Q: What does DFT (PBEsol) give for As substituting for S (next to 1 Cd and 3 Hg) in CdHgS2 [P3m1] (1 in 18) (remark: doubtful)?
A: The net spin magnetization integrated over the cell is 0.500 μ_B and the maximum local spin moment is 0.078 μ_B.

Q: What does r2SCAN+rVV10 give for HfZrSn2Se8 [C2]?
A: The calculated bandgap is 1.16 eV.

Task: estimate the PET-OMAD-S (machine-learned potential) result for LiH2N [Fddd].
Answer: formation enthalpy -0.57 eV/atom
In the lab, LiH2N (tetragonal, I-4) shows a formation enthalpy of -182 kJ/mol (298 K).

Q: What does GFN1-xTB (tight binding) give for lonsdaleite (C)?
A: The C44 is 444.9 GPa, the Poisson's ratio from the Hill-averaged bulk and shear moduli is 0.133, the longitudinal sound speed in the polycrystalline material is 18.43 km/s, the polycrystalline shear wave velocity is 11.98 km/s and the elastic-constant Debye temperature T_D is 2206 K.
In the lab, C (Fd-3m) shows a transverse speed of sound of 12.35 km/s (295 K, Voigt-Reuss-Hill average of measured elastic constants). In the lab, C (diamond, Fd-3m) shows a Poisson's ratio of 0.07 (indenter), a longitudinal speed of sound of 18.21 km/s (derived from measured elastic constants) and a Debye temperature of 1860 K.

Task: estimate the DFT (PBEsol) result for LiCoAs (001) [P4/nmm] (film thickness 6.1 Å).
Answer: N(E) within ~0.2 eV of E_F 0.855 states/eV per atom

Task: estimate the MACE-MPA-0 (machine-learned potential) result for Sc2Al3In3O12 [R3].
Answer: formation enthalpy -2.68 eV/atom

Q: What does r2SCAN+rVV10 give for Ge substituting for Ga (site 2 of 3) in Y2CuGa8 [Cmmm] (1 in 24) (remark: doubtful: it includes the strain energy of another functional's geometry)?
A: The substitution energy is 0.20 eV.

Task: estimate the PBE+D3 result for Ga3Al2P2As3 (11-20) [R3m] (film thickness 6.0 Å) (remark: doubtful: it includes the strain energy of another functional's geometry).
Answer: E_surf 0.92 J m⁻²